Simulation summary

Formula; Symmetry; System; Theory; Remark; Result; lab value
Fe2Ni3Au; #123; in the unit cell of Fe2Ni3Cu; SevenNet-l3i5 (machine-learned potential); -; lowest optical phonon at the zone centre (negative if imaginary) 69.48 cm⁻¹; -
SrIn2P2; #166; -; PET-OMat-S+D3(BJ) (machine-learned potential); -; volume 26 Å³ per atom; SrIn2P2 (P63/mmc): volume = 25.86 Å³/atom (90 K, diffraction)
ZnHfN2; I-42d; -; PET-OMat-S (machine-learned potential); -; energy of formation -1.0 eV per atom; -
Cu2AlGa3O8; R-3m; -; PBEsol; -; bulk modulus 186 GPa; -
TaSi; #198; -; PBEsol; -; "density of states within about 0.2 eV of the Fermi level 0.331 states/eV per atom; shear modulus (Hill average) 105.6 GPa; Young's modulus (Hill average) 270.6 GPa; elastic constant C11 379.9 GPa; elastic constant C12 118.5 GPa; elastic constant C44 91.59 GPa"; -
HfZrRuZn; #139; -; PET-MAD-S 1.6 (machine-learned potential); -; bulk modulus 126 GPa; -
A15 Nb3Ge; Pm-3n; +1.5% uniaxial strain along [110], other dimensions held; SevenNet-l3i5 (machine-learned potential); -; "energy relative to the unstrained cell 3.055 meV/atom; uniaxial stress, positive in tension 3.704 GPa"; -
ordered SrS0.25Se0.75; #123; -; PET-OMAD-S (machine-learned potential); without LO-TO splitting; top optical phonon 223 cm⁻¹; -
Y6WO12; #148; -2.4% [0001] uniaxial strain; PET-MAD-S 1.6 (machine-learned potential); -; "energy relative to the unstrained cell 5.643 meV/atom; uniaxial stress, positive in tension -5.651 GPa"; -
ordered HgSe0.125Te0.875; #111; -; PET-MAD-S 1.6 (machine-learned potential); -; volume 35 Å³ per atom; -
Y2PdAg; #38; -; LDA; doubtful: it includes the strain energy of another functional's geometry; energy of formation -0.6 eV per atom; -
indium bismuthide (InBi); #129; -; HSE06; -; density of states within about 0.2 eV of the Fermi level 0.113 states/eV per atom; -